monoclinic KZrPO5 (C2/c, No. 15) by DD-RSH-CAM => calculated band gap 7.75 eV
rhombohedral In2Ga3Sb5 (R3m, No. 160) by r²SCAN => atomic volume 31.4 Å³/atom
rhombohedral NaSbSe2 (R-3m, No. 166), under biaxial strain of -0.75% in the (11-20) plane by PET-OMat-S (machine-learned potential) => lowest zone-center optical phonon frequency (negative if imaginary) 59.93 1/cm
tetragonal Nb2MoCo (P4/mmm, No. 123), +1.2% [001] uniaxial strain by r²SCAN => a-axis lattice constant 3.186 angstrom, lattice parameter c 6.226 angstrom, ρ_calc 8.953 g/cm3, mean distance to the closest neighbouring atom 2.731 angstrom, minimum distance from Mo to its nearest neighbors 2.752 angstrom, maximum first-shell bond length around molybdenum 3.186 angstrom
monoclinic CuPtAg4 (C2/m, No. 12) by r²SCAN => atomic volume 16.0 Å³/atom
chalcopyrite CdGeP2 (I-42d, No. 122), under biaxial strain of -1% in the (110) plane by LDA => calculated lowest direct band-gap energy E_dir 0.677 eV; vs experiment: unstrained CdGeP2 (I-42d): band gap 1.8 eV
orthorhombic Cd2SnSe2S2 (Fmm2, No. 42) by r²SCAN => calculated band gap 1.76 eV
hexagonal LuInGa (P-6m2, No. 187) by BEEF-vdW => atomic volume 22.5 Å³/atom
rhombohedral Tl2Ga2Se3Te (R3m, No. 160) by LDA => lowest zone-center optical phonon frequency (negative if imaginary) 18.32 1/cm
Th2NAsO (P3m1), +1.5% biaxial strain in the (0001) plane by GGA-PBEsol (remark: doubtful) => average high-frequency dielectric constant 9.835, isotropically averaged refractive index n(λ → ∞) 3.136
C15 TiCo2, under biaxial strain of +3% in the (110) plane by rSCAN => near-Fermi-level density of states (DOS, window half-width ≈ 0.2 eV) 1.423 states/eV per atom
rhombohedral Au2SiSb (R3m, No. 160) by GGA-PBEsol => ρ_calc 11.12 g/cm3, mean distance to the closest neighbouring atom 2.660 angstrom, a-axis lattice constant 3.809 angstrom, lattice parameter c 19.39 angstrom, average Si-site bond length (6 nearest neighbors) 2.598 angstrom
tetragonal Ti2VPt (P4/mmm, No. 123) by MACE-MPA-0 (machine-learned potential) => elastic tensor component C44 58.97 GPa, ν_VRH 0.332, polycrystalline P-wave velocity 4.901 km s⁻¹, polycrystalline shear wave velocity 2.457 km s⁻¹, Debye temperature (elastic) 329.6 K
Ti3TaGa2C2 (P3m1) by BLYP => near-Fermi-level density of states (DOS, window half-width ≈ 0.2 eV) 0.414 states/eV per atom
CdHg3Te4 (P-43m) by r²SCAN => atomic volume 35.5 Å³/atom
Nb2MoZn (P4/mmm), -1.5% uniaxial strain along [110] by PET-OMat-S (machine-learned potential) => E_strained − E_unstrained 2.262 meV atom⁻¹, axial stress under uniaxial loading (tensile positive) -2.799 GPa
Cu3Au-type Ni3Mn by GGA-PBEsol (remark: doubtful) => mean Fermi velocity ⟨v_F⟩ 2.193 10⁵ m/s
monoclinic Y6In2GaP3 (C2/m, No. 12) by GGA-PBEsol => near-Fermi-level density of states (DOS, window half-width ≈ 0.4 eV) 0.493 states/eV per atom, Hill-averaged shear modulus G_H 35.04 GPa, Young's modulus (Voigt–Reuss–Hill average) 89.42 GPa, largest normal-mode wavenumber at the simulation cell's Brillouin-zone center 315.1 1/cm, ΔH_mix relative to Y2InP (R-3m) and Y2GaP (R-3m) 10.37 meV atom⁻¹, ν_VRH 0.276
Ni3Ag3Sn2 (P-6m2) by r²SCAN => atomic volume 15.6 Å³/atom
tetragonal BeZnSn2N4 (I-4, No. 82) by r²SCAN => calculated lowest direct band-gap energy E_dir 0.963 eV
SiO2 (P6322) by LDA (remark: doubtful: it includes the strain energy of another functional's geometry) => ΔE_f -3.02 eV atom⁻¹; vs experiment: SiO2 (phase not stated): formation enthalpy -910.9 kJ/mol (298 K)
trigonal Sn2Cd4SeTe5 (P3m1, No. 156), cell parameters taken from Sn2Ge4SeTe5 by HISS => calculated band gap 0.00 eV
monoclinic TaNbSi3As (Cm, No. 8), cell parameters taken from TaNbAsP3 by AM05 => near-Fermi-level density of states (DOS, window half-width ≈ 0.2 eV) 0.753 states/eV per atom
CuCNS (P63mc), +5.4% shear strain between [0001] and [1-100] by r²SCAN => calculated band gap 2.18 eV; vs experiment: unstrained CuCNS (P63mc): band gap 3.6 eV